Computed values

Crystal & Symmetry & Case & Theory & Remark & Volume per atom [Å³ per atom] & measured \\
\hline
Ge7Si5 & P3m1 & -1.5% biaxial strain in the (10-10) plane & DFT-r2SCAN & - & 21.0 & - \\
Sc2VS4Cl2 & I4/mmm & - & PET-OMat-S (machine-learned potential) & - & 28.6 & - \\
V2AlO4 & Imma & - & SevenNet-0 (machine-learned potential) & - & 10.8 & V2AlO4 (Fd-3m): volume = 9.82 Å³/atom (diffraction) \\
TaZrGe₂Si₂ & C2 & - & MACE-MPA-0 (machine-learned potential) & - & 16.2 & - \\
Sr3AsSb & Pm-3m & at 1 GPa & PBEsol+D3(BJ) & - & 35.7 & - \\
Ge$_{3}$Si$_{11}$ & R3m & uniaxially strained by -1% along [0001] & SevenNet-l3i5 (machine-learned potential) & - & 21.0 & - \\
CrNbS$_{4}$ & P$\bar{6}$m2 & (0001)-plane biaxial strain: -0.5% & rVV10 & doubtful & 18.2 & - \\
CdSn2CuO4 & P4mm & - & rev-vdW-DF2 & - & 16.3 & - \\
InBAsSb & R3m & at 1 GPa & DFT-PBE & - & 21.6 & - \\
NaTlSb$_{2}$S$_{4}$ & C2/m & - & PBE+D3 & - & 24.9 & - \\
perovskite KZnF$_{3}$ & - & - & DFT-PBEsol & - & 13.3 & volume = 13.29 Å³/atom (diffraction) \\
Pb$_{2}$Cd$_{2}$SeTe$_{3}$ & Pmmm & - & DFT-PBEsol & - & 29.0 & - \\